In₄SbTe₃ (space group I4/mmm)
functional: Meep, on r²SCAN
wire-grid extinction ratio at 193 nm: 13.6 dB
wire-grid transmittance at 193 nm: 26 %

G-phase Nb₆Co₁₆Ge₇
functional: r2SCAN
magnetic moment: 0.00 μB per atom

B20 MnGe
functional: r2SCAN
root-mean-square Fermi velocity: 2.39 10⁵ m/s
plasma frequency along a: 2.05 eV
plasma frequency along b: 2.05 eV
plasma frequency along c: 2.05 eV

YRh₂ (space group Fd3̄m)
functional: r2SCAN
magnetic moment: 0.00 μB per atom

YSc₂ (space group R3̄m)
functional: r2SCAN
density: 3.59 g/cm³
energy above competing phases: 59 meV/atom
cohesive energy: 4.00 eV/atom
states at Fermi level: 0.81 per eV per atom

Ca2B2O5 (space group P21/c)
functional: HSE06
theoretical least direct gap: 6.64 eV

Ba₂Pt (space group R3̄m)
functional: r2SCAN
volume: 46.0 Å³ per atom

Ca₅VN₅ (space group Pbcm)
functional: r2SCAN
lattice thermal conductivity in its best direction at 300 K by the Boltzmann equation in r2SCAN: 4.73 W/(m K)

Na₂MnGeO₄ (space group Pc)
functional: r2SCAN
magnetic moment: 0.00 μB per atom

CdAlBiTe (space group R3m), (011̄8) face
functional: r2SCAN
surface energy: 0.37 J/m²

SmCuSb2 (space group P4/nmm), (112) surface
functional: PBEsol
surface energy: 0.88 J/m²

Sc₂SbTe (space group P6₃/mmc), (101̄1) face
functional: r²SCAN+rVV10
surface energy: 0.99 J/m²

Y₅Co₅Ga (space group Cmcm)
functional: r²SCAN+rVV10
volume: 19.6 Å³ per atom
measured: volume = 19.80 Å³/atom (diffraction)

Mn₂ScO₆ (space group P4₂/mnm), temperature: 300
functional: Boltzmann equation in PET-OMat, on a structure that the potential relaxed and DFT didn't
remark: without scattering by electrons or spins
lattice thermal conductivity along b at 300 K by the Boltzmann equation in a learned potential: 9.34 W/(m K)
lattice thermal conductivity along c at 300 K by the Boltzmann equation in a learned potential: 11.08 W/(m K)

antiperovskite Ca3BiN (space group Pm-3m)
functional: r2SCAN
electronic permittivity by r2SCAN: 9.68

LuNbC₂ (space group R3̄m)
functional: r2SCAN
volume: 12.5 Å³ per atom